Calculated properties

| Crystal | Space group | System | measured | Method | Remark | Result |
|---|---|---|---|---|---|---|
| Hg1 O6 Zn5 | C2/m, no. 12 | - | - | HSE | - | volume 11 Å³ per atom |
| CrN (chromium nitride) | P-62m, no. 189 | - | CrN (orthorhombic antiferromagnetic, Pnma): ordered moment = 2.36 μB (for Cr, neutron diffraction) | optB88-vdW | - | density of states within about 0.2 eV of the Fermi level 0.766 states/eV per atom; spin polarisation near the Fermi level 38.25 %; largest spin moment on one atom 1.227 μB |
| BaSrBi2O2Se3 | Cm | - | - | GGA-PBEsol | - | volume 25 Å³ per atom |
| Ag1 Se2 Tl1 | R-3m, no. 166 | - | - | LDA | - | density of states within about 0.2 eV of the Fermi level 0.660 states/eV per atom; mean Fermi velocity 5.385 10⁵ m/s |
| wurtzite BeO | P63mc | +1% biaxial strain in the (10-10) plane | unstrained BeO (bromellite, P63mc): highest zone-centre phonon = 1097 cm⁻¹ (Raman) | r²SCAN | without LO-TO splitting | top optical phonon 881 cm⁻¹ |
| Al2 Cr1 Cu2 W1 | P4mm, no. 99 | - | - | r²SCAN | - | volume 13 Å³ per atom |
| 3R-MoTe2 | R3m | +3% biaxial strain in the (0001) plane, other dimensions held | - | LDA | - | energy relative to the unstrained cell 21.72 meV/atom; mean in-plane stress, positive in tension 4.604 GPa |
| cubic hafnium(IV) nitride | I-43d, no. 220 | -1.5% uniaxial strain parallel to [110] | - | PET-OMAD-S (machine-learned potential) | - | energy relative to the unstrained cell 2.912 meV/atom; uniaxial stress, positive in tension -6.010 GPa |
| Ga1 In2 Na3 O6 | P-31m, no. 162 | -2% uniaxial strain parallel to [0001] | - | r2SCAN+rVV10+SOC | - | volume 12 Å³ per atom |
| Fe1 Ga2 Te4 | P-42m, no. 111 | -1.2% uniaxial strain parallel to [001] | - | r²SCAN | not the ground state | largest spin moment on one atom 3.402 μB |
| VO2 | Fm-3m | - | - | rSCAN | - | net moment 0.3 μB per atom |
| Ni1 V2 | Fmmm, no. 69 | - | - | r2SCAN-L | - | density of states within about 0.2 eV of the Fermi level 1.042 states/eV per atom; mean Fermi velocity 3.206 10⁵ m/s |